Simulation summary

## BiAsTe in Pnma
r2SCAN results
volume: 31.6 Å^3/atom

## Sc₃TaSn₂ in P3̄m1
PET-OMAD-S (machine-learned potential) results
volume: 20.4 Å^3/atom

## NiIrSn₈ in C222
PBEsol results
volume: 22.4 Å^3/atom

## L10 FePd, parallel (FM) spin order
PBEsol+SOC results
DOS within ~0.4 eV of E_F: 0.745 states/eV per atom
highest spin moment of any atom: 2.872 Bohr magnetons
maximum absolute site-resolved orbital moment m_orb: 0.058 Bohr magnetons
measured: FePd (P4/mmm): ordered moment = 3.01 μB (for Fe, extrapolated from room temperature to 0 K, by neutron diffraction)

## Mg₂RuH₆ in Fm3̄m, uniaxial strain ∥ [111]: -2%
MACE-MPA-0 (machine-learned potential) results
elastic strain energy: 1.525 meV atom⁻¹
longitudinal stress in uniaxial tension (+) or compression (−): -2.973 GPa

## Zn₈S₃O₂SeTe₂ in Pmm2
HSE06 results
theoretical bandgap energy: 0.00 eV

## Ga₄Al₃P₂As₅ in Imm2, at 2 GPa
PBEsol results
volume: 21.5 Å^3/atom

## Fe2AgGa3 in P4/mmm, spins alternating (110) planes
PBEsol+SOC results
DOS within ~0.4 eV of E_F: 0.776 states/eV per atom
highest spin moment of any atom: 0.965 Bohr magnetons
maximum absolute site-resolved orbital moment m_orb: 0.042 Bohr magnetons
energy relative to the ferromagnetically initialized state: -5.94 meV per Fe atom